cobalt titanium oxide (CoTiO$_{3}$) (R$\bar{3}$), (0001) slab, 4.7-Å-thick slab by GGA-PBE → maximum atom-resolved spin moment 2.240 μB
sodium cobalt fluoride (Na$_{3}$CoF$_{6}$) (Fm$\bar{3}$m) by MS2 → maximum atom-resolved spin moment 3.200 μB
Ni3Cl5Br (Cm) by vdW-DF2 → maximum atom-resolved spin moment 1.475 μB
KFe2As2 (I4/mmm), (101) surface, 3.6 Å film by GGA-PBEsol (remark: doubtful: the k-mesh, or the interpolation on it, may be too coarse) → maximum atom-resolved spin moment 2.042 μB
strontium phosphide (Sr$_{3}$P$_{4}$) (Cc), Ge$_{P}$ (8-fold site), site fraction 1/16 by GGA-PBEsol → maximum atom-resolved spin moment 0.122 μB
antiperovskite Ca3PbO (Pm-3m), Mn substituting for Pb, 1 in 8 by HSEsol → maximum atom-resolved spin moment 4.149 μB
magnesium cadmium fluoride (Mg$_{3}$CdF$_{8}$) (Pmmm), Vac$_{Mg}^{×}$ (site 3 of 3), 36 atoms/cell by GGA-PBEsol → maximum atom-resolved spin moment 0.234 μB
In$_{2}$Ga$_{2}$Se$_{3}$Te (P3m1), Mn$_{In}$ (site 1 of 2), site fraction 1/8 by PBE+D3(BJ) → maximum atom-resolved spin moment 3.785 μB
RbFeCl3 (P63/mmc), (10-10) surface, 12.2 Å film by r2SCAN+rVV10 → maximum atom-resolved spin moment 3.539 μB
AlGaNP (R3m), neutral P vacancy, 28-atom cell by PBE+D3(BJ) → maximum atom-resolved spin moment 0.143 μB
Ge$_{3}$Si (Cm), Vac$_{Ge}^{×}$ (site 6 of 9), 36 atoms/cell by HSEsol → maximum atom-resolved spin moment 0.000 μB
tetragonal spinel Mn$_{3}$O$_{4}$ by GGA-PBE → maximum atom-resolved spin moment 4.475 μB [experimental value: ordered moment 4.34 μB (hausmannite, for Mn, 4.7 K, tetrahedral A site)]
Bi$_{2}$Sb$_{2}$SeTe$_{5}$ (Cm), Vac$_{Bi}^{×}$ (site 2 of 2), 30 atoms/cell by DFT-LDA → maximum atom-resolved spin moment 0.211 μB
VCrO$_{2}$Cl$_{2}$, isolated sheet by PBE+D2 → maximum atom-resolved spin moment 2.422 μB
CrSBr (Pmmn) by rev-vdW-DF2 → maximum atom-resolved spin moment 2.887 μB [experimental value: ordered moment 3.09 μB (orthorhombic FeOCl-type, for Cr, 1.8 K, neutron powder diffraction)]
Ni$_{2}$SbPS$_{6}$ (P31m) by r²SCAN → maximum atom-resolved spin moment 0.861 μB